Computed values

MgTiAgIn (P4mm) by PET-OMat-S (machine-learned potential) => V/N 19.4 Å3/atom
W2CSe2 (R-3m) by SCAN+rVV10 => V/N 17.0 Å3/atom
PtCd2 (Fm-3m) by SOGGA => V/N 21.0 Å3/atom
NaSbW2O8 (I-4) by GGA-PBEsol => V/N 12.7 Å3/atom
CrPt5 (P4/mmm) by r²SCAN => V/N 15.0 Å3/atom
Hg5MgS4Te2 (P3m1) by GGA-PBEsol => V/N 27.7 Å3/atom
InGa3Sb2As2 (R3m) by r²SCAN => V/N 27.2 Å3/atom
PdNi3Si2 (P4mm) by HSE06 => V/N 11.8 Å3/atom
NbC (Pm-3m) by GGA-PBEsol => V/N 13.6 Å3/atom [experiment: NbC (Fm-3m): volume = 11.16 Å³/atom (diffraction)]
SrAgIn (Imm2) by PET-OMAD-S (machine-learned potential) => V/N 26.6 Å3/atom
Nb5Ni (Cmmm), pressurized to 5 GPa by GGA-PBEsol => V/N 15.9 Å3/atom [experiment: Nb5Ni (Fd-3m) at ambient pressure: volume = 16.44 Å³/atom (diffraction)]
Rb2CaZnF6 (Fm-3m) by r2SCAN+D3(BJ) => V/N 15.4 Å3/atom
Zr4B2TeSe (P-6m2) by N12 => V/N 17.6 Å3/atom
Si4Ge3C (P-43m) by r²SCAN => V/N 18.0 Å3/atom
Sc2AlN3 (Pmmn) by r²SCAN => V/N 10.4 Å3/atom
Ir3In2Al (P4/mmm) by r2SCAN-L => V/N 15.9 Å3/atom
Ba3SiSe5 (I4/mcm) by MACE-MPA-0+D3(BJ) (machine-learned potential) => V/N 29.5 Å3/atom
Ta2V3Ge (R-3m) by r²SCAN => V/N 14.9 Å3/atom
B1 indium monoselenide, +2.25% isotropic strain within the (001) plane by GGA-PBEsol (remark: doubtful: the k-mesh, or the interpolation on it, may be too coarse) => V/N 25.1 Å3/atom
Cd3ZnS3Te (Pm) by Stillinger-Weber (force field) => V/N 25.7 Å3/atom
ZrSn2Se4Te2 (P3m1) by optB88-vdW => V/N 29.1 Å3/atom
IrRhZnSn (F-43m) by HSE06 => V/N 15.0 Å3/atom
BP (Fm-3m) by HISS => V/N 9.8 Å3/atom [experiment: BP (F-43m): volume = 11.68 Å³/atom (diffraction)]
Cd4ZnSe2Te3 (Imm2) by r2SCAN+rVV10 => V/N 30.7 Å3/atom
Rb3ClI2 (P-3m1) by MACE-MPA-0 (machine-learned potential) => V/N 46.0 Å3/atom
GaAl3As3Sb (Cm) by WC => V/N 24.7 Å3/atom
BaAl2GaSi (I4mm) by GGA-PBEsol => V/N 21.3 Å3/atom
SrMgTi2N4 (P4mm) by PET-OMat-S (machine-learned potential) => V/N 13.7 Å3/atom
B3AlP3Sb (Cm) by SevenNet-l3i5 (machine-learned potential) => V/N 15.1 Å3/atom
Au2CrO2 (P-3m1), -0.5% isotropic strain within the (0001) plane by CHGNet 0.3.0 (machine-learned potential) => V/N 13.7 Å3/atom
BaCa4Bi2O2 (Pmm2) by GGA-PBEsol => V/N 25.7 Å3/atom
Sr2OIBr (Ima2) by GGA-PBEsol => V/N 28.8 Å3/atom